DFT results

the nickel cobalt palladium selenide Ni4CoPdSe8 (F-43m) was studied in r2SCAN with spin–orbit coupling, where its mL(Ni) with spins along the a direction equals 0.031 μ_B, its mL(Co) with spins along the a direction equals 0.104 μ_B and its mL(Pd) with spins along the a direction equals 0.024 μ_B. IrTe7Cl7 (P-1) was studied in r2SCAN+rVV10, where its V/N equals 28.5 A^3/atom. When Ba2ClF7Ni2 (P21/m) is measured, the volume is 15.37 Å³/atom (diffraction). Ba2ClF7Ni2 (P21/m) was studied in r2SCAN+U, where its V/N equals 15.5 A^3/atom. Within r2SCAN with spin–orbit coupling, CrSbTe (P213) is found to have a mL(Cr) with spins along the a direction of -0.008 μ_B, a mL(Sb) with spins along the a direction of -0.003 μ_B and a mL(Te) with spins along the a direction of 0.003 μ_B.